LDA gives Na2Te (P4/nmm) a computed minimum direct band gap of 1.667 eV.
HSE06+D3(BJ) gives 4H-SnS2 (strained +3.38% in shear between [1-100] and [0001]) a computed minimum direct band gap of 2.405 eV. In experiments on unstrained SnS2 (P-3m1), the smallest direct gap is 2.88 eV (optical measurement).
PBEsol predicts that SnPbSi2O8 (#10) (remark: doubtful: two programs disagree under PBEsol) has a computed minimum direct band gap of 0.777 eV.
HSE06+D3 predicts that LaSeBr (#129) has a computed minimum direct band gap of 1.579 eV.
HISS+SOC predicts that BaHfSb2O8 (#164) has a computed minimum direct band gap of 5.303 eV.
PBEsol predicts that chalcopyrite CuGaTe2 (uniaxially strained by +1% along [100]) has a computed minimum direct band gap of 0.319 eV. Experimentally, unstrained CuGaTe2 (I-42d) has a band gap of 1.2 eV.
HSE06 predicts that CdInPTe (R3m) has a computed minimum direct band gap of 0.563 eV.
HSE06 gives MgHg2Zn2S5 (#160) a computed minimum direct band gap of 1.699 eV.
HSE06 gives Ga5PAs4 (#119) a computed minimum direct band gap of 1.546 eV. As measured, GaP0.2As0.8 (alloy, F-43m) has a band gap of 1.67 eV (polycrystal, 1e+17 carriers per cm³, 300 K, direct, electroreflectance).
DD-RSH-CAM predicts that Al2BP3 (P3m1) (+3% uniaxial strain along [0001], other dimensions held) has a computed minimum direct band gap of 2.017 eV.
LDA predicts that Zr2SnPtSe8 (#156) (+3% (0001) biaxial strain) (remark: doubtful: the gap is so narrow that the bands may be crossed or inverted) has a computed minimum direct band gap of 0.589 eV.
PBEsol predicts that K4IBrCl2F4 (#38) (-3% (001) biaxial strain) has a computed minimum direct band gap of 1.972 eV.